First-principles data

According to PET-OMat-S (machine-learned potential), InGa$_{5}$N$_{4}$As$_{2}$ in P1 has a v$_{L}$ (polycrystal) of 5.572 km/s, a v$_{t}$ (polycrystal) of 3.116 km/s and a θ$_{D}$^el of 411.9 K.

At the r2SCAN0 level, the hafnium nitride Hf$_{3}$N$_{4}$ in C2/m shows a calculated energy gap of 2.83 eV. As measured, Hf3N4 (I-43d) has a band gap of 2.05 eV (soft X-ray absorption and emission spectroscopy).

At the PET-MAD-S 1.6 (machine-learned potential) level, the barium calcium niobium oxide Ba$_{2}$CaNbO$_{6}$ in C2/m ([100] axis strained uniaxially by -1.5%) shows an average volume per atom of 15.3 Å³ per atom.

At the r²SCAN level, the strontium palladium germanide SrPd$_{2}$Ge$_{2}$ in I4/mmm shows a DOS within ~0.2 eV of E$_{F}$ of 0.521 states/eV per atom, a Drude plasma energy ħω_p averaged over directions of 5.434 eV, a Drude plasma frequency for light polarized in the basal plane of 5.358 eV, a bare c-axis plasma frequency ω$_{p}$,c of 5.584 eV, a product of resistivity and electron mean free path, averaged over directions of 11.33 10⁻¹⁶ Ω m² and a bulk resistivity × MFP, basal plane of 10.87 10⁻¹⁶ Ω m².

According to DD-RSH-CAM, NiSiO$_{3}$ in R-3 ([0001] axis strained uniaxially by -2.25%) has a net magnetization of 0.40 μ_B/atom.

At the r²SCAN level, the strontium actinium aluminum oxide SrAcAlO$_{4}$ in I4mm (remark: doubtful) shows a hole effective mass m$_{h}$* harmonically averaged over directions of 1.933 m_0.

According to LDA, Zr$_{4}$In$_{2}$BO in P-3m1 (remark: doubtful: it includes the strain energy of another functional's geometry) has a heat of formation of -1.03 eV/atom.

At the revM06 level, the gallium aluminum antimonide GaAl$_{2}$Sb$_{3}$ in Imm2 shows a calculated min. direct gap of 2.788 eV.

At the HSE level, the sodium lithium strontium sulfide NaLi$_{3}$Sr$_{2}$S$_{4}$ in Cm shows a calculated energy gap of 4.33 eV.

According to r²SCAN, the strontium lanthanum iridium phosphide SrLaIr$_{2}$P$_{2}$ in P-3m1 has a DOS within ~0.2 eV of E$_{F}$ of 0.743 states/eV per atom.

According to TASK, the francium silver chloride Fr$_{2}$Ag$_{3}$Cl$_{5}$ in C2/m has an effective mass of electrons of 0.50 m_0.

At the r2SCAN+SOC level, GaAl$_{5}$N$_{5}$As in Cm shows an average volume per atom of 12.1 Å³ per atom.

At the GAM level, LiSrSb in P4/nmm (remark: without LO-TO splitting) shows an ω$_{max}$(Γ) of 367 1/cm.

According to GGA-PBEsol, intermetallic MgScCu in Cmcm (constrained to the MgScPt lattice) has a DOS within ~0.2 eV of E$_{F}$ of 0.696 states/eV per atom, a Drude plasma energy ħω_p averaged over directions of 4.290 eV and a product of resistivity and electron mean free path, averaged over directions of 11.81 10⁻¹⁶ Ω m².

At the GGA-PBEsol level, the indium gallium arsenide In$_{4}$GaAs$_{5}$ in Imm2 shows a heat of formation of -0.21 eV/atom.

According to LDA, zincblende SiGe (remark: without LO-TO splitting) has an ω$_{max}$(Γ) of 412 1/cm. In experiments on Si0.5Ge0.5 (diamond-type random alloy, Fd-3m), the highest zone-centre phonon is 490 cm⁻¹ (film, 300 K, Raman scattering).

According to BEEF-vdW, Ge5Si3C2 in R3m has an average volume per atom of 18.1 Å³ per atom.

According to PET-OMAD-S (machine-learned potential), the tantalum aluminum carbide Ta$_{3}$AlC$_{2}$ in P6$_{3}$/mmc ([0001] axis strained uniaxially by +0.5%) has an energy relative to the unstrained structure of 0.242 meV atom⁻¹ and a uniaxial stress σ (positive in tension) of 1.235 GPa.

At the GGA-PBEsol level, MgGeN$_{2}$ in R-3m ([11-20] axis strained uniaxially by +0.5%) shows an average transverse strain of -0.094 %.

According to HSE06+BSE, thortveitite-type Sc$_{2}$Si$_{2}$O$_{7}$ has a binding energy E$_{b}$ of the lowest-energy direct exciton of 1.147 eV, a lowest bright exciton energy of 5.830 eV and a refractive index at 589 nm including excitonic effects of 1.871. When it is measured, the refractive index is 1.793 (thortveitite, single crystal, at 589 nm, middle principal value).

According to r²SCAN, ZnSiO$_{3}$ in R32 (remark: without LO-TO splitting) has an ω$_{max}$(Γ) of 824 1/cm.

According to r²SCAN, Na$_{2}$LaScSeS$_{3}$ in Pm (under biaxial strain of +2% in the (010) plane) has a calculated energy gap of 2.25 eV.

According to r²SCAN, the bismuth tin oxide Bi$_{12}$SnO$_{20}$ in I23 has a unit-cell parameter a of 10.26 Å, a density ρ of 9.060 g/cm3, an average nearest-neighbor distance ⟨d$_{NN}$⟩ of 2.077 Å, a minimum first-shell distance around O of 1.965 Å and a maximum distance from O to its first-shell neighbors of 2.234 Å.

According to r²SCAN, intermetallic TiCu$_{4}$Al in Cmmm has an electron-phonon interaction constant lambda of 0.199 and a mean free path l$_{e}$ of conduction electrons at 300 K of 11.59 nm.

At the GGA-PBEsol level, CdMgSSe in R3m (under biaxial strain of +1.5% in the (0001) plane) (remark: without LO-TO splitting) shows an ω$_{max}$(Γ) of 352 1/cm.

At the SCAN level, NaYW2O8 in I-4 (remark: doubtful: it includes the strain energy of another functional's geometry) shows a heat of formation of -2.76 eV/atom.

According to PET-OMAD-S (machine-learned potential), the magnesium zirconium phosphide MgZrP$_{2}$ in R-3m has an elastic constant C$_{44}$ of 47.22 GPa, a Poisson's ratio from the Hill-averaged bulk and shear moduli of 0.284, a v$_{L}$ (polycrystal) of 6.019 km/s, a v$_{t}$ (polycrystal) of 3.308 km/s and a θ$_{D}$^el of 414.6 K.

At the r²SCAN level, Co2C in Pnnm (+2.4% uniaxial strain along [100]) (remark: without LO-TO splitting) shows an ω$_{max}$(Γ) of 687 1/cm.

At the r²SCAN level, the beryllium scandium aluminum selenide BeScAlSe$_{4}$ in I-4 shows an average volume per atom of 24.7 Å³ per atom.

At the GFN1-xTB (tight binding) level, In$_{4}$As$_{2}$PSb in I-4 (under biaxial strain of -1% in the (001) plane) shows an energy relative to the unstrained structure of 0.814 meV atom⁻¹ and a direction-averaged in-plane stress σ$_{ip}$ (positive for tension) of -0.457 GPa.

According to AM05, BeMgCd2Te4 in P-42m has a heat of formation of -0.46 eV/atom.

According to HSE, Mg$_{2}$CdHgZn$_{2}$Te$_{6}$ in P2 has a heat of formation of -0.56 eV/atom.